compound & symmetry & system & functional & remark & result & observed \\
\hline
Zr$_{13}$N$_{14}$ & C2/m & - & a learned potential, on a structure that the potential relaxed and DFT didn't & - & MLIP-relaxed volume (no DFT relaxation) 12.95 Å^3/atom; E$_f$ (MLIP energy and geometry, not DFT-relaxed) -1.768 eV/atom; MLIP energy above competing phases (MLIP-relaxed structure, no DFT relaxation) 88 meV atom⁻¹ & - \\
Zr$_6$C$_5$O & C2/m & - & r2SCAN & - & magnetization M 0.00 Bohr magnetons per atom & - \\
LiCu$_4$Ge & F$\bar{4}$3m & - & PBEsol & - & bulk modulus K 111 GPa & - \\
LiNi$_2$Si & P4/mmm & - & a learned potential, on a structure that the potential relaxed and DFT didn't & - & MLIP-relaxed volume (no DFT relaxation) 11.37 Å^3/atom; E$_f$ (MLIP energy and geometry, not DFT-relaxed) -0.320 eV/atom; MLIP energy above competing phases (MLIP-relaxed structure, no DFT relaxation) 166 meV atom⁻¹ & - \\
Nb$_2$MoO$_3$ & P4/mmm & - & PBEsol & the magnetic order is undecided & maximum on-site magnetic moment 0.19 μ_B; μ$_{0M}$ 0.00 T; Fermi-level spin polarization magnitude 0.00 %; lowest energy among non-FM spin configurations, referenced to FM -2 meV per magnetic atom & - \\
Ca$_{23}$ThHfW$_7$O$_{48}$ & P$\bar{1}$ & - & r²SCANh & - & V/N 13.0 Å^3/atom & - \\
Cs2Ba4Ag2Au21 & R-3m & - & r²SCAN+rVV10 & - & V/N 23.7 Å^3/atom & - \\
KCoO2 & P4/nmm & - & r²SCAN+U, with faces that a learned potential relaxed and DFT didn't & - & formation energy of a 5 nm nanoparticle from MLIP-relaxed slabs (no DFT relaxation) -1.368 eV/atom & - \\
Mg$_5$Pd$_6$Si & Cmmm & (010) slab & r2SCAN & - & ΔE$_{ads}$ of undissociated H$_2$S at the r²SCAN level -0.35 eV & - \\
Ba$_2$Ta$_5$O$_9$ & P4/mmm & - & r2SCAN & - & density ρ 10.35 g/cm³; E$_{compound}$ − E$_{competing}$ phases 15 meV atom⁻¹; cohesive energy 7.17 eV/atom; N(E$_F$) 0.13 per eV per atom & - \\
Ag$_8$PbMg$_{16}$CdGa$_6$S$_{32}$ & P1 & - & r²SCANh & - & V/N 22.7 Å^3/atom & - \\
B33 TiNi & Cmcm & (111) slab, no spin & r2SCAN & - & specific surface energy 2.09 J/m^2 & - \\
TlCa$_5$Co$_2$(SeO$_3$)$_8$ & C2 & - & r²SCAN+U & - & E$_f$ -1.72 eV/atom & - \\
GaV3O8 & Cm & - & r²SCAN+U+rVV10 & - & bulk modulus K 157 GPa & - \\
Ni2Si3 & P63/mmc & (0001) surface, sites: 2 & the study of adsorption in the RPA (on RPBE's orbitals and structures) & - & random-phase approximation (RPA) energy of atop-bound H minus that at its lowest-energy alternative site -0.38 eV; RPA energy of atop CO relative to its most stable non-atop site -0.09 eV & - \\
AgBiSe$_2$ & Pnma & - & r²SCAN+rVV10 & - & V/N 26.3 Å^3/atom & AgBiSe2 (R-3m): volume = 24.77 Å³/atom (diffraction) \\
Li$_3$PS$_4$ & Pmn2$_1$ & - & HSE06 & - & V/N 19.7 Å^3/atom & - \\
HfCu$_6$Ga$_6$ & Immm & - & r2SCAN & - & V/N 13.8 Å^3/atom & - \\
CsLi$_4$BaSrLaAl$_{12}$N$_{16}$ & I$\bar{4}$ & - & r2SCAN & - & magnetization M 0.00 Bohr magnetons per atom & - \\
TlSr$_2$MoReTcO$_{12}$ & C2/c & - & r2SCAN & - & E$_f$ -2.22 eV/atom & - \\
IrPd$_{11}$Au$_4$Sn$_{12}$Sb$_4$ & Cm & (100) slab & r2SCAN & - & specific surface energy 0.83 J/m^2 & - \\
C$_{51}$S & R3 & (0001) slab & r2SCAN & may be polar & specific surface energy 3.72 J/m^2 & - \\
Ac$_3$Cu$_4$Si$_4$ & I4/mmm & (001) slab & r2SCAN & - & specific surface energy 0.41 J/m^2 & - \\
ZrRuTe & Pnma & (210) slab & r2SCAN & - & specific surface energy 1.08 J/m^2 & - \\
Ni2GaGe3 & Pn-3m & dilute P solute & r2SCAN & - & solution energy of P -0.05 eV; enthalpy of solution of P at saturation 0.64 eV; misfit volume of P -2.5 Å³; heat of solution at saturation minus that from the element 0.69 eV & - \\
Na$_3$Ca$_2$SbO$_6$ & Fddd & (103) slab & r2SCAN & - & specific surface energy 0.79 J/m^2 & - \\
CuZn7Al7GeP8S8 & Cm & - & r²SCANh & - & calculated band gap in the presence of spin-orbit coupling 1.62 eV; E$_{compound}$ − E$_{competing}$ phases 18 meV atom⁻¹ & - \\
Mg2SnSiN4 & Pc & - & r2SCAN & - & E$_f$ -0.92 eV/atom & - \\
Ca$_2$SnTe$_3$ & I4/mmm & neutral Ca-site vacancy & r2SCAN & - & vacancy-induced change in total magnetic moment 0.00 μ_B & - \\
pyrochlore Gd$_2$Hf$_2$O$_7$ & - & (211) slab, against: SiC & band alignment (HSE06, as a correction to r²SCAN) & a learned potential puts a cut that couldn't be used 0.49 J/m² lower & HSE06 conduction band offset relative to cubic SiC 2.72 eV; HSE06 hole injection barrier from cubic SiC 0.06 eV; HSE06 limiting barrier height for carriers from cubic SiC at the most stable facet 0.06 eV & - \\
In$_8$Ga$_{24}$BiP$_{31}$ & Cm & - & r²SCANh & - & calculated bandgap 1.89 eV & - \\
Hg$_3$Te$_2$Br$_2$ & I2$_1$3 & - & r²SCAN+rVV10 & - & density ρ 7.70 g/cm³; E$_{compound}$ − E$_{competing}$ phases -57 meV atom⁻¹; cohesive energy 1.87 eV/atom & density = 7.59 g/cm³ (cubic, calculated from X-ray cell) \\